Simulation summary

[r²SCAN] KCrBr3 (space group Pnma): largest atomic moment = 3.59 μB, magnetisation = 0.32 T, lead of parallel spins over the best other order = 13 meV per magnetic atom
[r²SCAN] Sr6Y2Al4O15 (space group C2): net magnetic moment = 0.00 μB/atom
[a study of an altermagnet's splitting in HSE06 (with r2SCAN+U's k-mesh correction)] perovskite erbium chromite (remark: from a coarse k-mesh): mean altermagnetic splitting in HSE06 = 0.022 eV
[r²SCAN] LiTaFe2H6 (space group Fm-3m): largest atomic moment = 1.64 μB, magnetisation = 0.00 T, lead of parallel spins over the best other order = -81 meV per magnetic atom
[r2SCAN+rVV10] PdTeS (space group P3m1): net magnetic moment = 0.00 μB/atom
[r²SCAN] YIr2P2 (space group P3121): formation energy = -1.03 eV/atom
[a learned potential, which relaxed it where DFT didn't] RbFeSe2O6 (space group P63mc): volume, as a learned potential alone relaxes it = 16.88 Å³ per atom, formation energy, as a learned potential alone relaxes it = -1.374 eV per atom, energy above rivals, as a learned potential alone relaxes it = 31 meV per atom
[r2SCAN+rVV10] HoSiS3 (space group R-3): formation energy = -1.49 eV/atom
[r²SCAN] CrBO3 (space group R-3c): largest atomic moment = 2.43 μB, magnetisation = 0.00 T, lead of parallel spins over the best other order = 0.0 meV per magnetic atom
[r²SCAN] TiNbC2 (space group R-3m): density = 6.39 g/cm³, energy above competing phases = 0 meV/atom, cohesive energy = 7.43 eV/atom, states at Fermi level = 0.30 per eV per atom
[PBE] LiCrTeS (space group I41md): net magnetic moment = 0.00 μB/atom
[r2SCAN+rVV10] vacancy-ordered double perovskite rubidium hexabromoplatinate (space group Fm-3m): formation energy = -1.19 eV/atom
[r2SCAN+rVV10] Re2TcO8Cl2 (space group P-1): density = 4.97 g/cm³, cohesive energy = 5.23 eV/atom
[r²SCAN] Co3Pt (space group I4/mmm): largest atomic moment = 2.10 μB, magnetisation = 1.50 T, size of the spin polarisation at Fermi level = 69 %, lead of parallel spins over the best other order = 60 meV per magnetic atom; vs experiment: Co3Pt (phase not stated): saturation magnetisation 1.382 T (chemically ordered)
[PBE] iron(II) niobate (space group P42/mnm): net magnetic moment = 0.00 μB/atom
[r²SCAN] Lu2CTe (space group R-3m): net magnetic moment = 0.00 μB/atom
[r²SCAN] BaPt2Ga3 (space group P6/mmm): volume = 20.1 Å³/atom
[r2SCAN+U] Mn2RuO6 (space group P42/mnm): spin polarisation of a current along its best direction = 0.0 %, largest altermagnetic splitting = 0.00 eV, mean altermagnetic splitting = 0.000 eV, lead of the best altermagnetic order over the best other = -36.3 meV per magnetic atom
[r²SCAN] Ni2CuSb (space group Fm-3m): formation energy = -0.05 eV/atom
[r2SCAN+U+rVV10] kalsilite-type KFeSiO4: largest atomic moment = 3.80 μB, magnetisation = 0.00 T, lead of parallel spins over the best other order = -9 meV per magnetic atom
[r²SCAN] RbAuF3 (space group Pm-3m): formation energy = -1.80 eV/atom
[r²SCAN] NaGaS2 (space group I-42d): density = 2.86 g/cm³, energy above competing phases = -32 meV/atom, cohesive energy = 3.59 eV/atom
[r²SCAN] MgRh3H4 (space group P4/mmm): density = 7.96 g/cm³, cohesive energy = 3.56 eV/atom, states at Fermi level = 0.37 per eV per atom
[the learned potential PET-MAD, at its own relaxed structure and not DFT's] PtZnGe (space group P4/nmm): volume in a learned potential, at its own relaxed structure = 16.51 Å³ per atom, formation energy in a learned potential, at its own relaxed structures = -0.295 eV per atom, energy above rivals in a learned potential, at its own relaxed structures = 140 meV per atom
[PBE] Bi2Ge2S5 (space group P-3m1): density = 5.23 g/cm³, energy above competing phases = 37 meV/atom, cohesive energy = 3.37 eV/atom
[PBE0] KSc(SO4)2 (space group C2/m): volume = 15.3 Å³/atom
[HSE06] beryllium fluoride (space group I4/mcm): theoretical least direct gap = 10.98 eV
[r²SCAN] YRhPtSi2 (space group P4/nmm): density = 8.77 g/cm³, cohesive energy = 6.02 eV/atom, states at Fermi level = 0.522 per eV per atom
[PBE] α-cristobalite silica: volume = 15.3 Å³/atom; vs experiment: volume 14.27 Å³/atom (diffraction)
[r²SCAN] WReNi2Ir2 (space group P21/m): volume = 13.3 Å³/atom
[r²SCAN] PdPtCuZn (space group P4/mmm): bulk modulus = 187 GPa
[r²SCAN] Lu2MgSe4 (space group Fd-3m): volume = 26.8 Å³/atom